## CaMgP2Se6, sheet
HSE06 results
calculated largest gap near EF: 3.100 eV
calculated gap between the highest occupied and lowest unoccupied levels: 3.100 eV

## InRbCs2I4 (No. 10), Hg_In defect, substituted fraction x = 1/4
HSE06 results
calculated largest gap near EF: 2.356 eV
calculated gap between the highest occupied and lowest unoccupied levels: 0.823 eV
net μ_spin per cell: 1 μB
highest spin moment of any atom: 0.480 μB

## SnHf2GeO8 (No. 47)
DD-r2SCANH results
calculated largest gap near EF: 4.429 eV
calculated gap between the highest occupied and lowest unoccupied levels: 4.429 eV

## ZrHf3S2Se6 (No. 8), v_S× defect (next to 2 Hf and 1 Zr), supercell size: 36 atoms
r2SCAN+rVV10 results
calculated largest gap near EF: 1.163 eV
calculated gap between the highest occupied and lowest unoccupied levels: 0.000 eV

## cubic double perovskite NbAlSr2O6, Rh_Al defect, substituted fraction x = 1/4
PBEsol results
calculated largest gap near EF: 1.981 eV
calculated gap between the highest occupied and lowest unoccupied levels: 1.981 eV

## Ga2SSe2 (No. 44)
HSE06 results
calculated largest gap near EF: 2.461 eV
calculated gap between the highest occupied and lowest unoccupied levels: 2.461 eV

## AlInSc2N4 (No. 123), v_Sc× defect, supercell size: 32 atoms
HSE06 results
remark: doubtful: the moment doesn't fit the electron count, so bands are partly filled on this k-mesh
calculated largest gap near EF: 0.905 eV
calculated gap between the highest occupied and lowest unoccupied levels: 0.000 eV
net μ_spin per cell: 2 μB
highest spin moment of any atom: 0.636 μB

## Al6InYN8 (No. 6), v_Al× defect (site 2 of 6), supercell size: 32 atoms
B3LYP results
remark: doubtful
calculated largest gap near EF: 1.517 eV

## Ca3GeS4 (No. 25)
HSE06 results
calculated largest gap near EF: 1.664 eV
calculated gap between the highest occupied and lowest unoccupied levels: 1.664 eV

## trigonal NaKPH (P3m1, No. 156), rubidium atom occupying a potassium lattice site, 1/18 substitution
HSE06 results
calculated largest gap near EF: 1.849 eV
calculated gap between the highest occupied and lowest unoccupied levels: 1.849 eV

## Mn2CaAs2 (No. 164), P_As defect, substituted fraction x = 1/12
HSE06 results
calculated largest gap near EF: 1.087 eV
calculated gap between the highest occupied and lowest unoccupied levels: 1.087 eV
net μ_spin per cell: 0.000 μB
highest spin moment of any atom: 4.443 μB

## chalcopyrite GaAgSe2, Te_Ag defect, substituted fraction x = 1/8
HSE06 results
calculated largest gap near EF: 0.405 eV
calculated gap between the highest occupied and lowest unoccupied levels: 0.000 eV
experiment: undoped GaAgSe2 (I-42d): band gap 1.81 eV (298 K, direct)

## OsBaTeO6 (No. 149)
MVS results
remark: doubtful
calculated largest gap near EF: 0.856 eV

## MgFr2H4 (No. 139)
HSE06 results
calculated largest gap near EF: 3.643 eV
calculated gap between the highest occupied and lowest unoccupied levels: 3.643 eV

## CuLaCaTe3 (No. 63), Hg_Cu defect, substituted fraction x = 1/6
PBEsol results
calculated largest gap near EF: 0.665 eV
calculated gap between the highest occupied and lowest unoccupied levels: 0.000 eV

## xieite (Cr2FeO4), v_Fe× defect, supercell size: 42 atoms
HSEsol results
calculated largest gap near EF: 1.081 eV
calculated gap between the highest occupied and lowest unoccupied levels: 0.830 eV
net μ_spin per cell: 2 μB
highest spin moment of any atom: 4.123 μB
experiment: undoped Cr2FeO4 (Fddd): band gap 2.5 eV (single crystal, 10 K, optical conductivity onset from reflectivity)

## TiZrMg2N4 (No. 10)
PBEsol results
calculated largest gap near EF: 0.545 eV
calculated gap between the highest occupied and lowest unoccupied levels: 0.545 eV

## GaIn7P7Sb (No. 8), v_In× defect (site 5 of 7), supercell size: 32 atoms
CAM-B3LYP results
remark: doubtful: the moment doesn't fit the electron count, so bands are partly filled on this k-mesh
calculated largest gap near EF: 0.599 eV
calculated gap between the highest occupied and lowest unoccupied levels: 0.000 eV
net μ_spin per cell: 2 μB
highest spin moment of any atom: 0.414 μB

## Rb2O (R-3m), neutral Rb vacancy (site 2 of 2), 24-atom cell
HSE06 results
calculated largest gap near EF: 0.534 eV
calculated gap between the highest occupied and lowest unoccupied levels: 0.206 eV
net μ_spin per cell: 1 μB
highest spin moment of any atom: 0.353 μB

## Al3Ga4P7 (No. 146), As_P defect (site 3 of 3), substituted fraction x = 1/21
PBEsol results
calculated largest gap near EF: 1.459 eV
calculated gap between the highest occupied and lowest unoccupied levels: 1.459 eV

## FeB2O4 (No. 15), B_Fe× defect, supercell size: 28 atoms
r2SCAN+rVV10 results
remark: not the ground state
calculated largest gap near EF: 0.890 eV
calculated gap between the highest occupied and lowest unoccupied levels: 0.890 eV

## delafossite CuAlO2 (R-3m), Pb substituting for Cu, 25% Pb
HSE06 results
calculated largest gap near EF: 0.653 eV
calculated gap between the highest occupied and lowest unoccupied levels: 0.000 eV

## ordered PbS0.5Te0.5 (No. 2), Sn_Pb defect (next to 4 S and 2 Te), substituted fraction x = 1/16
rev-vdW-DF2 results
calculated largest gap near EF: 0.534 eV
calculated gap between the highest occupied and lowest unoccupied levels: 0.534 eV

## AuCsTeSe2 (No. 15), v_Te× defect, supercell size: 30 atoms
HSE06 results
calculated largest gap near EF: 1.720 eV
calculated gap between the highest occupied and lowest unoccupied levels: 1.720 eV